compound; symmetry; case; theory; atomic volume [Å3/atom]; measured
CsK2Ag3C6; #12; -; r²SCAN; 26.4; -
HgZn5Te6; #156; -; r²SCAN; 29.6; -
BaSr5ZrO8; Immm; -; rigid-ion Morse (force field); 18.3; -
PtAuAg2; #166; -; r²SCAN; 16.7; -
Pt2Ni3Sn4; #156; -; HSE; 17.3; -
L12 TiPd3; -; -2.4% uniaxial strain along [111]; HSE; 14.5; unstrained TiPd3 (Pm-3m): volume = 13.94 Å³/atom (diffraction)
ZnGaSnBi3; Imm2; -; r²SCAN; 33.9; -
Mg4Ge3Se5Te2; #160; -2% biaxial strain in the (0001) plane; GGA-PBEsol; 21.8; -
skippenite (Bi2Se2Te); R-3m; +1.2% uniaxial strain along [0001]; rVV10; 32.0; unstrained Bi2Se2Te (R-3m): volume = 29.43 Å³/atom (diffraction)
Sn2Cd3Se3Te2; #166; -; GGA-PBEsol; 25.8; -
LaLuSe3; #62; -; HSE; 27.6; -
Hf4Si2CN; #164; -; SevenNet-0 (machine-learned potential); 15.4; -